{"formula": "NiGeO3", "sg": "#148", "xc": "DFT-HSE06", "remark": "doubtful: two programs disagree under PBEsol", "calculated smallest direct gap [eV]": 4.986}
{"formula": "MoGaOF2", "sg": "P4/mmm", "xc": "vdW-DF-cx", "remark": "doubtful", "largest spin moment on one atom [μB]": 0.001}
{"formula": "BaSc2Te4O12", "sg": "#2", "case": "-3.6% uniaxial strain along [100]", "xc": "DFT-HSE06", "calculated band gap [eV]": 4.76}
{"formula": "stannite Cu2HgSnTe4", "case": "-2.4% uniaxial strain along [001]", "xc": "DFT-r2SCAN", "mean transverse strain [%]": 0.939}
{"formula": "SrSiVBiO8", "sg": "#143", "xc": "DFT-HSE06", "remark": "doubtful: it includes the strain energy of another functional's geometry", "formation energy [eV per atom]": -2.04}
{"formula": "TaNbV2C3", "sg": "#160", "xc": "MACE-MPA-0 (machine-learned potential)", "lowest optical phonon at the zone centre (negative if imaginary) [cm⁻¹]": 73.16}
{"formula": "MnFe3PtPd", "sg": "#25", "xc": "DFT-PBEsol", "remark": "doubtful", "volume [Å³ per atom]": 12.5}
{"formula": "BaSr2Ti3O9", "sg": "#123", "case": "+3% biaxial strain in the (100) plane, other dimensions held", "xc": "DFT-PBEsol", "mean distance to the nearest neighbour [Å]": 2.149, "shortest distance from Ba to its first shell of neighbours [Å]": 2.815, "longest distance from Ba to its first shell of neighbours [Å]": 2.903}
{"formula": "Mn2IrZn2PtAl2", "sg": "#115", "xc": "DFT-PBEsol", "formation energy [eV per atom]": -0.34}
{"formula": "La4RuAg2", "sg": "#12", "case": "at 6 GPa", "xc": "DFT-PBEsol", "volume [Å³ per atom]": 23.2}
{"formula": "Cs2IrBr5", "sg": "#123", "xc": "revTPSS", "net magnetic moment [μB per atom]": 0.00}
{"formula": "PbGe3Te4", "sg": "R3m", "case": "at 2 GPa", "xc": "BEEF-vdW", "volume [Å³ per atom]": 30.5}
{"formula": "SeO2", "sg": "#19", "case": "at 2 GPa", "xc": "rev-vdW-DF2", "volume [Å³ per atom]": 13.5, "experiment": "SeO2 (P42/mbc) at ambient pressure: volume 14.58 Å³/atom (139 K, diffraction)"}
{"formula": "IrCo2Ni8", "sg": "#12", "xc": "PET-OMat-S (machine-learned potential)", "formation energy [eV per atom]": 0.00}
{"formula": "AgNi3Al4", "sg": "#123", "xc": "rev-vdW-DF2", "calculated band gap [eV]": 0.00}
{"formula": "VNb3C2N2", "sg": "P3m1", "xc": "DFT-r2SCAN", "lattice constant a [Å]": 2.958, "lattice constant c [Å]": 11.24, "density [g/cm³]": 7.442, "mean distance to the nearest neighbour [Å]": 2.184}